Computed values

| crystal | space group | observed | theory | average volume per atom [Å³/atom] |
|---|---|---|---|---|
| Li-Ta-Co-Ga compound LiTaCoGa | F-43m, no. 216 | - | PBE | 13 |
| lanthanum gadolinium oxide (La3GdO6) | P3m1, no. 156 | - | r2SCAN | 16 |
| platinum copper boride (Pt9Cu3B5) | P-62m, no. 189 | - | r2SCAN | 12 |
| tetragonal Cr5Si3 | - | volume = 12.18 Å³/atom (diffraction) | r2SCAN | 12 |
| thallium mercury fluoride (Tl2HgF4) | P4/mmm, no. 123 | - | r2SCAN | 22 |
| Zr10Fe10Si10H9 | P-4 | - | r2SCAN | 12 |
| potassium thallium iodide (KTlI2) | R-3m, no. 166 | - | r2SCAN | 44 |
| sodium nickel oxide (Na2NiO2) | Cmc21, no. 36 | volume = 11.84 Å³/atom (diffraction) | PBEsol | 12 |
| cerium rhenium iron boride (CeReFeB6) | Pmmm, no. 47 | - | r2SCAN | 10 |
| lanthanum iridium phosphide (LaIrP) | I41md, no. 109 | - | PBE | 21 |
| potassium sulphide | P63/mmc, no. 194 | K2S (Fm-3m): volume = 33.65 Å³/atom (diffraction) | r2SCAN+rVV10 | 28 |
| Li2Si2Se5 | P21, no. 4 | - | r2SCAN+rVV10 | 23 |
| potassium bismuth tantalum oxide (K2BiTaO6) | R-3m, no. 166 | - | r2SCAN | 14 |
| spherocobaltite (cobalt(II) carbonate) | - | volume = 9.39 Å³/atom (diffraction) | r2SCAN+rVV10 | 9 |
| Ba2MgN2 | Ibam | - | r2SCAN | 19 |
| CrMoO(PO4) | C2/c | - | r2SCAN+rVV10 | 12 |